- Co1 Cu2 Pb1 Se4 (I4̄2m): r2SCAN meta-GGA volume 23.3 Å³ per atom
- Te1 Zn1 (Pnma), at 1 GPa: r2SCAN meta-GGA d_max from Te to its first coordination shell 2.600 angstrom, volume change -7.071 %
- ScIrRu2 (P4/mmm): r2SCAN meta-GGA E_f -0.28 eV per atom
- InGaSe2 (P42/m): PET-OMat-S (machine-learned potential) lowest q = 0 optical phonon frequency ν_opt (minus sign if imaginary) -35.65 1/cm
- Cd2 Hg2 Mg1 Se5 (I4̄m2), biaxially strained by +1.6% in the (001) plane, cell otherwise fixed: r2SCAN meta-GGA calculated band gap 0.46 eV
- Bi1 Lu1 O6 Sr2 (C2/m), biaxially strained by +1.6% in the (010) plane, cell otherwise fixed: DFT (PBEsol) (remark: doubtful) average electron effective mass 0.40 m_e
- O4 Sn2 Ti1 (P4₂/mbc): B3LYP volume 16.1 Å³ per atom
- Cl1 Ge1 H3 (Cmc2₁): HSE06+BSE binding energy E_bind of the lowest momentum-direct exciton 1.614 eV, excitation energy of the lowest-lying bright excitonic state 4.661 eV, RI at 589 nm (incl. excitons) 1.831
- Cd3S2Te (Cm), +1.5% biaxial strain in the (001) plane: GW (G0W0 from PBEsol) calculated band gap 1.06 eV
- 1:2 ordered perovskite Ba₃MgTa₂O₉: DFT (PBEsol) volume 13.5 Å³ per atom; vs experiment: volume 13.65 Å³/atom (diffraction)
- C6N6Se3 (P21/m): rVV10 (remark: doubtful) average electron effective mass 1.37 m_e
- Ag1 Lu1 S1 Se2 Sr1 (Cmcm), with the lattice vectors of SrScAgSSe₂: r2SCAN meta-GGA mean nearest-neighbour distance 2.651 angstrom, mean Lu-site bond distance (CN = 6) 2.818 angstrom
- Fe4Ir2GaSn (P-4m2), on the lattice of Fe4Ir2GaGe: vdW-DF-cx density of electronic states g(E) within roughly 0.2 eV on either side of the Fermi level 0.532 states/eV per atom, electron spin polarization in an energy window around EF -29.17 %, largest on-site spin moment 2.791 μB
- Ag1 As1 Cu2 O3 S1 (Cm): HSE06 hybrid DFT (remark: doubtful: it includes the strain energy of another functional's geometry) E_f -0.62 eV per atom
- TaSn2Pt2Se10 (P-3m1), -0.8% uniaxial strain along [1-100]: HSE06+D3(BJ) calculated band gap 0.00 eV
- Al1 Cs3 F6 (I4/mmm): DFT (PBEsol) (remark: doubtful) harmonic average of the effective mass of holes over crystal directions 3.702 m_e
- C22H12S2 (P21): rVV10 volume 10.3 Å³ per atom; vs experiment: volume 10.66 Å³/atom (293 K, diffraction)
- Ge1 S2 (P6₃/mmc): r2SCAN+D3(BJ) E_f 0.04 eV per atom; vs experiment: Ge1 S2 (P21/c): formation enthalpy -125 kJ/mol (at 298 K, by fluorine bomb calorimetry)
- Ca1 Cu1 Mg5 Zn1 (C2): r2SCAN meta-GGA density of electronic states g(E) within roughly 0.4 eV on either side of the Fermi level 0.436 states/eV per atom
- Ag4 Cu10 Ni1 Pt1 (Pm), +1.5% axial strain in the [001] direction: r2SCAN meta-GGA lattice parameter a 4.585 angstrom, lattice parameter b 2.677 angstrom, unit cell dimension c 17.41 angstrom, mass density 10.30 g/cm^3, mean nearest-neighbour distance 2.570 angstrom, minimum distance from Ag to its nearest neighbors 2.647 angstrom
- Ag2 Al5 Ti1 (I4/mmm): DFT (PBEsol) single-crystal elastic constant C33 142.0 GPa, single-crystal elastic constant C44 65.52 GPa, Poisson's ratio (Voigt–Reuss–Hill average) 0.262, polycrystalline longitudinal sound velocity 6.045 km/s, transverse elastic wave velocity in the polycrystal 3.435 km/s, Debye temperature (elastic) 452.9 K
- marcasite-type RhN₂: r2SCAN-L density of electronic states g(E) within roughly 0.2 eV on either side of the Fermi level 0.552 states/eV per atom
- PbCu3S2Se2 (Fmm2): DFT-LDA density of electronic states g(E) within roughly 0.2 eV on either side of the Fermi level 0.537 states/eV per atom
- Ca2 O5 Ti2 (Pmmm): r2SCAN meta-GGA E_f -3.19 eV per atom
- Al10 Nb1 W1 (P312): r2SCAN meta-GGA calculated band gap 0.00 eV
- Cl3 H1 Si1 (P6₃), at 2 GPa: HSE06+D3 volume 22.2 Å³ per atom
- Ni3AuSn3 (Cm): optPBE-vdW (remark: doubtful: it includes the strain energy of another functional's geometry) E_f -0.11 eV per atom
- NS (P21/c): vdW-DF2 volume 17.8 Å³ per atom
- Nb2ReS6 (Cm): r2SCAN+D3(BJ) density of electronic states g(E) within roughly 0.2 eV on either side of the Fermi level 0.389 states/eV per atom, shear modulus (VRH average) 37.39 GPa, isotropic Young's modulus in the Voigt–Reuss–Hill (VRH) scheme 92.12 GPa, Poisson's ratio (Voigt–Reuss–Hill average) 0.232
- Ni3 Pd1 Pt4 (I4/mmm), biaxially strained by +0.5% in the (110) plane: r2SCAN meta-GGA density of electronic states g(E) within roughly 0.2 eV on either side of the Fermi level 0.868 states/eV per atom, electron spin polarization in an energy window around EF -55.25 %, largest on-site spin moment 1.036 μB
- PtIrCu2Al6 (P3m1): MACE-MPA-0 (machine-learned potential) (remark: without LO-TO splitting) maximum zone-center phonon frequency (no LO-TO splitting) 364 1/cm
- Ba5 S6 Sn1 (C2/m), biaxially strained by -3% in the (100) plane: HSE06 hybrid DFT calculated lowest direct band-gap energy E_dir 2.695 eV, mean in-plane stress σ∥ (positive = tensile) -2.314 GPa